Calculated properties

Ba3MgNb2O9 (P-3m1) was studied in r2SCAN+D3, where its V/N equals 13.6 Å³/atom. In experiments on Ba3MgNb2O9 (P-3m1), the volume is 13.65 Å³/atom (diffraction).

NZP-type RbTi2P3O12 was studied in r2SCAN0, where its V/N equals 12.9 Å³/atom. In experiments on RbTi2P3O12 (R-3c), the volume is 12.97 Å³/atom (295 K, diffraction).

cubic perovskite MnKF3 (Pm-3m, No. 221) was studied in DFT-r2SCAN, where its V/N equals 14.7 Å³/atom. When it is measured, the volume is 14.65 Å³/atom (293 K, diffraction).

Within HSEsol, HgCl (I4/mmm, No. 139) is found to have a V/N of 27.4 Å³/atom. Experiment gives it a volume of 27.35 Å³/atom (diffraction).

Ru2TiSi (Fm-3m) was studied in revTPSS, where its V/N equals 13.1 Å³/atom.

C-type Sc2O3 was studied in DFT-r2SCAN, where its V/N equals 11.9 Å³/atom. Measurements on it find a volume of 11.96 Å³/atom (diffraction).

Within rVV10, D024 Pd3Hf (P6_3/mmc, No. 194) is found to have a V/N of 16.5 Å³/atom. In the lab, it shows a volume of 15.57 Å³/atom (diffraction).

Within revPBE+D3, bytízite (Cu3SbSe3) (remark: it relaxed far from the starting structure) is found to have a V/N of 18.5 Å³/atom. Experimentally, Cu3SbSe3 (Pnma) has a volume of 20.70 Å³/atom (diffraction).

Within HSE06+D3, rock-salt SrS is found to have a V/N of 26.2 Å³/atom. As measured, it has a volume of 27.14 Å³/atom (diffraction).

Heusler SnTiCo2 (Fm-3m, No. 225) was studied in BLYP, where its V/N equals 14.7 Å³/atom. Experimentally, SnTiCo2 (Fm-3m) has a volume of 13.91 Å³/atom (diffraction).

millerite (NiS) (R3m, No. 160) was studied in revTPSS, where its V/N equals 13.4 Å³/atom. Measurements on it find a volume of 14.02 Å³/atom (diffraction).

MnBaF4 (Cmc2_1, No. 36) was studied in vdW-DF-cx, where its V/N equals 15.8 Å³/atom. When it is measured, the volume is 16.13 Å³/atom (296 K, diffraction).

Within revPBE+D3, TlAsSe2 (P2_1/c, No. 14) is found to have a V/N of 26.1 Å³/atom. Measurements on it find a volume of 27.29 Å³/atom (293 K, diffraction).

Within DFT-r2SCAN, Ruddlesden-Popper Zr2Ba3S7 (P4_2/mnm, No. 136) is found to have a V/N of 26.9 Å³/atom. Experiment gives it a volume of 26.32 Å³/atom (153 K, diffraction).

MgSrF4 (P2_1, No. 4) was studied in optB88-vdW, where its V/N equals 13.4 Å³/atom. Experimentally, MgSrF4 (P21) has a volume of 13.31 Å³/atom (298 K, diffraction).

InZrPd2 (Fm-3m, No. 225) was studied in MACE-MPA-0 (a learned potential that was trained on PBE), at its own relaxed structure and not DFT's, where its V/N equals 18.3 Å³/atom.

klockmannite CuSe (P6_3/mmc, No. 194) was studied in optB88-vdW, where its V/N equals 20.6 Å³/atom. Experimentally, CuSe (P63/mmc) has a volume of 19.31 Å³/atom (diffraction).

Within MS2, Nb2SnC MAX phase (P63/mmc) is found to have a V/N of 15.8 Å³/atom.

2-MnP4 (P-1) was studied in PBE+U, where its V/N equals 19.4 Å³/atom. Measurements on it find a volume of 14.61 Å³/atom (diffraction).

Within vdW-DF-cx, CuF (F-43m) is found to have a V/N of 13.8 Å³/atom.

Within r2SCAN+rVV10, Fe12BaO19 (P6_3/mmc, No. 194) is found to have a V/N of 10.7 Å³/atom. As measured, Fe12BaO19 (P63/mmc) has a volume of 10.55 Å³/atom (diffraction).

Within DFT (LDA), tetragonal AuCsBr3 perovskite (I4/mmm, No. 139) is found to have a V/N of 30.6 Å³/atom.

Within BLYP, schafarzikite (FeSb2O4) is found to have a V/N of 17.2 Å³/atom. In the lab, it shows a volume of 15.58 Å³/atom (diffraction).

IrSe2 (Pnma) was studied in revPBE, where its V/N equals 20.6 Å³/atom. Measurements on IrSe2 (Pnma) find a volume of 19.35 Å³/atom (diffraction).

pyrite-type RuO2 was studied in RPBE, where its V/N equals 9.9 Å³/atom. Experiment gives RuO2 (P42/mnm) a volume of 10.46 Å³/atom (diffraction).

Within DFT-HSE06, rutile FeF2 (P4_2/mnm, No. 136) is found to have a V/N of 12.3 Å³/atom. Measurements on FeF2 (P42/mnm) find a volume of 12.17 Å³/atom (diffraction).

Na2B8O13 (P2_1/c, No. 14) was studied in revTPSS, where its V/N equals 11.1 Å³/atom. Experimentally, it has a volume of 10.47 Å³/atom (diffraction).

MnCoNiLi3O6 (C2, No. 5) was studied in PBE+D3, where its V/N equals 8.3 Å³/atom.

Ag6Mo10O33 (P-1) was studied in revPBE+D3 (remark: D3 may have made this false), where its V/N equals 13.7 Å³/atom. In experiments on it, the volume is 13.71 Å³/atom (diffraction).

BiCsGeS4 (P2_1/c, No. 14) was studied in vdW-DF2, where its V/N equals 32.2 Å³/atom. When it is measured, the volume is 28.72 Å³/atom (153 K, diffraction).

Within AM05, cubic SnBaO3 is found to have a V/N of 14.1 Å³/atom. When it is measured, the volume is 13.87 Å³/atom (diffraction).

alpha-IrNa2O3 was studied in r2SCAN+D3, where its V/N equals 11.1 Å³/atom.